{"formula": "tetragonal H4 K2 Pd1", "sg": "I4/mmm", "xc": "DFT-HSE06", "calculated band gap E_g [eV]": 3.9}
{"formula": "TaSeS", "sg": "P3m1", "measured": "TaSeS (1T, P-3m1): band gap 0 eV (a metal, no gap)", "xc": "DFT (LDA)", "calculated band gap E_g [eV]": 0.0}
{"formula": "SiICl", "sg": "P21/m", "xc": "HSE06+D3", "calculated band gap E_g [eV]": 2.0}
{"formula": "Cu2Zr2Te5", "sg": "P-3m1", "xc": "DFT-r2SCAN", "calculated band gap E_g [eV]": 0.0}
{"formula": "monoclinic Bi1 Li3 S3", "sg": "P2_1/m", "xc": "DFT-HSE06", "calculated band gap E_g [eV]": 1.2}
{"formula": "Ba2UN2S2", "sg": "I4/mmm", "xc": "DFT-HSE06", "calculated band gap E_g [eV]": 1.3}
{"formula": "PtTe", "sg": "R-3m", "measured": "band gap 0 eV (a metal, no gap)", "xc": "optB86b-vdW", "calculated band gap E_g [eV]": 0.0}
{"formula": "LaPaN2Se", "sg": "I4mm", "xc": "r2SCAN+rVV10", "calculated band gap E_g [eV]": 1.8}
{"formula": "orthorhombic B1 Li2 O3 Tl1", "sg": "Pmmn", "xc": "DFT-r2SCAN", "calculated band gap E_g [eV]": 3.0}
{"formula": "rhombohedral Ca6 Ga7 Nb3 O24", "sg": "R-3c", "xc": "DFT-r2SCAN", "calculated band gap E_g [eV]": 3.1}
{"formula": "orthorhombic ZnGeN2", "sg": "Pna21", "measured": "band gap 3.2 eV (powder, diffuse reflectance at room temperature)", "xc": "GW (G0W0 from r2SCAN)", "calculated band gap E_g [eV]": 3.5}
{"formula": "triclinic H2 K2 Pb1 S3", "sg": "P1", "xc": "DD-RSH-CAM with spin-orbit coupling", "calculated band gap E_g [eV]": 3.3}
{"formula": "cubic Eu1 Nb1 O3", "sg": "Pm-3m", "xc": "DFT-r2SCAN", "calculated band gap E_g [eV]": 0.0}
{"formula": "Rb2ZrO3", "sg": "Cmc21", "xc": "DFT-HSE06", "calculated band gap E_g [eV]": 4.6}
{"formula": "orthorhombic B1 Ga1 O4 Pb1", "sg": "Pnma", "xc": "DFT-HSE06", "calculated band gap E_g [eV]": 4.4}
{"formula": "rhombohedral Sc1 Te2 Tl1", "sg": "R-3m", "xc": "DFT-HSE06", "calculated band gap E_g [eV]": 0.5}
{"formula": "trigonal Cd1 Mg2 P2", "sg": "P-3m1", "xc": "DD-r2SCANH with spin-orbit coupling", "calculated band gap E_g [eV]": 1.4}
{"formula": "monoclinic As1 Ga1 O8 P2", "sg": "C2", "xc": "DFT-r2SCAN", "calculated band gap E_g [eV]": 4.7}
{"formula": "monoclinic O4 Pd1 Se1", "sg": "C2/c", "xc": "DFT-HSE06", "calculated band gap E_g [eV]": 3.2}
{"formula": "anti-CdCl2-type Cs2O", "measured": "band gap 2.0 eV", "xc": "DD-RSH-CAM with spin-orbit coupling", "calculated band gap E_g [eV]": 3.4}
{"formula": "LaMg2P2", "sg": "P-3m1", "xc": "DFT-PBE", "calculated band gap E_g [eV]": 0.0}
{"formula": "orthorhombic Mo1 Nb1 S8 W2", "sg": "Pmm2", "xc": "vdW-DF3-opt2", "calculated band gap E_g [eV]": 0.0}
{"formula": "orthorhombic Sr2Ge", "sg": "Pnma", "xc": "DFT-HSE06", "calculated band gap E_g [eV]": 0.8}
{"formula": "CuScTeSe", "sg": "P21/m", "xc": "DFT-HSE06", "calculated band gap E_g [eV]": 0.9}
{"formula": "rhombohedral Cl3 Ga1", "sg": "R-3c", "xc": "DFT-HSE06", "calculated band gap E_g [eV]": 2.9}
{"formula": "monoclinic Cs2 O7 S2", "sg": "C2", "xc": "DFT-HSE06", "calculated band gap E_g [eV]": 6.9}
{"formula": "NaSnF3", "sg": "P63mc", "xc": "DD-r2SCANH with spin-orbit coupling", "calculated band gap E_g [eV]": 7.5}
{"formula": "ScNbIr2Bi2", "sg": "I-42d", "xc": "DFT-HSE06", "calculated band gap E_g [eV]": 1.4}
{"formula": "monoclinic I1 N1 Zr1", "sg": "P2_1/c", "xc": "DFT-HSE06", "calculated band gap E_g [eV]": 2.5}
{"formula": "tetragonal Au1 Br2 K1", "sg": "I4/mcm", "xc": "DFT-HSE06", "calculated band gap E_g [eV]": 3.5}
{"formula": "monoclinic Br2 Cl2 Th1", "sg": "C2/m", "xc": "DFT-HSE06", "calculated band gap E_g [eV]": 4.8}
{"formula": "AgAlTe2", "sg": "I-42d", "measured": "band gap 2.3 eV", "xc": "DD-RSH-CAM with spin-orbit coupling", "calculated band gap E_g [eV]": 2.3}